Computed values

Formula  Space group  System  Theory  Remark  Result  observed
WSe3  P2_1/c  -  PET-MAD-S 1.6 (machine-learned potential)  doubtful  average volume per atom 22.6 Å3/atom  -
SrZnHgAl2  Cmcm  -  PET-OMAD-S (machine-learned potential)  -  transverse elastic wave velocity in the polycrystal 2.170 km/s; Debye temperature from elastic constants 259.5 K  -
Cd4AsP7  P2  -  PBEsol  -  average volume per atom 22.1 Å3/atom  -
L12 Ni3Sn  -  -  LDA  -  mean density of states in a window of roughly ±0.2 eV centred on E_F 0.706 states/eV per atom; average v_F 1.413 10⁵ m/s  -
NiAs-type IrSn  -  at 6 GPa  HSE06  -  average volume per atom 18.6 Å3/atom  IrSn (P63/mmc) at ambient pressure: volume 19.05 Å³/atom (diffraction)
monoclinic AlNbO4  -  -1.5% uniaxial deformation along [010]  PBEsol  -  average volume per atom 11.7 Å3/atom  -
CaCu2Zn2B  P4/mmm  -  TPSS  -  E_f 0.00 eV atom⁻¹  -
Zr5NbN6  P-6m2  -  r²SCAN+SOC  -  E_f -1.78 eV atom⁻¹  -
SrRu2GeP  I4mm  -  PBEsol  -  mean density of states in a window of roughly ±0.4 eV centred on E_F 0.455 states/eV per atom  -
ReB2  P63/mmc  -  r²SCAN+rVV10  -  average volume per atom 8.8 Å3/atom  -
LaGdY2Bi2  C2/m  -  HISS  -  average volume per atom 30.5 Å3/atom  -
AuInTe2  I-42d  -  LAK  -  calculated electronic band gap 0.00 eV  -